crystal & symmetry & case & theory & remark & result & experiment \\
\hline
Zr$_3$W$_2$N$_5$ & P$\bar{6}$m2, hexagonal & - & PET-OMat-S (machine-learned potential) & - & lowest optical phonon frequency at Γ (imaginary shown as negative) 70.12 cm⁻¹ & - \\
Ga$_2$Au$_2$CaSr & P$\bar{3}$m1, trigonal & -2% uniaxial strain along [0001] & r2SCAN meta-GGA & - & E$_{strain}$ 1.285 meV/atom; uniaxial normal stress (compression negative) -0.732 GPa & - \\
CuCoS2 & P63/mmc & - & WC & - & atomic volume 15.5 Å³/atom & - \\
CuFeSb$_2$O$_6$ & R3, rhombohedral & - & WC & - & net spin moment 0.49 μB per atom & - \\
Na$_3$TaF$_8$ (sodium octafluorotantalate) & C2/c, monoclinic & - & PET-OMat-S+D3(BJ) (machine-learned potential) & - & atomic volume 12.5 Å³/atom & volume = 12.28 Å³/atom (153 K, diffraction) \\
Sn$_2$Se$_3$ (tin sesquiselenide) & R$\bar{3}$m, rhombohedral & - & r2SCAN+rVV10 & - & compression modulus 31 GPa & - \\
MnS (manganese sulfide) & P6$_3$mc, hexagonal & - & HSE12s & not the ground state & computed band gap 2.46 eV & - \\
Se$_2$S & P2$_1$, monoclinic & at 4 GPa & MN15-L & - & reciprocal of the direction-averaged inverse hole effective mass 0.788 m0 & - \\
In$_4$AuCuSr$_2$ & Amm2, orthorhombic & - & HISS & - & computed band gap 0.00 eV & - \\
SnY$_4$PTe$_2$ & Cmmm, orthorhombic & P2/m order with 62% unlike pairs & MACE-MPA-0 (machine-learned potential) & - & atomic volume 27.7 Å³/atom & - \\
HgGdAsO & P4/nmm, tetragonal & - & LDA+U+SOC & - & maximum site-projected spin moment 6.818 Bohr magnetons; max. abs. orbital moment on a single atom 0.015 Bohr magnetons & - \\
Cu$_2$YO$_4$ & I4$_1$/a, tetragonal & +1.5% biaxial strain in the (001) plane & r2SCAN meta-GGA & - & net spin moment 0.14 μB per atom & - \\
B$_4$PAsSb$_2$ & Pmm2, orthorhombic & - & HSE06 hybrid DFT & - & computed band gap 0.89 eV & - \\
Ge$_2$N$_2$O & Imm2, orthorhombic & +2% biaxial strain in the (100) plane & PBEsol+D3(BJ) & - & electron effective mass m* 0.33 m0 & - \\
Ni$_3$CoPd$_2$Ir$_2$Si$_4$ & Fmm2, orthorhombic & +0.75% shear strain between [010] and [100] & HSE06 hybrid DFT & - & computed band gap 0.00 eV & - \\
Pd$_4$NiIr & Amm2, orthorhombic & +1.5% biaxial strain in the (001) plane & TM & - & density of states within about 0.2 eV of the Fermi energy 1.391 states/eV per atom; degree of spin polarisation around E$_F$ -19.51 %; maximum site-projected spin moment 1.051 Bohr magnetons & - \\